{"compound": "TiZrBa2O6", "space_group": "#225", "system": "+1% uniaxial strain along [110]", "method": "rigid-ion Morse (force field)", "volume per atom [A^3/atom]": 13.8}
{"compound": "fluorite-type LuH2", "system": "-3% biaxial strain in the (001) plane", "method": "WC", "volume per atom [A^3/atom]": 9.8, "measured": "unstrained LuH2 (Fm-3m): volume = 10.62 Å³/atom (diffraction)"}
{"compound": "Zn2CdMgS4", "space_group": "#156", "method": "DFT (LDA)", "volume per atom [A^3/atom]": 21.0}
{"compound": "ZrTiN2", "space_group": "Cmmm", "system": "-0.5% biaxial strain in the (010) plane", "method": "DFT-PBEsol", "volume per atom [A^3/atom]": 10.5}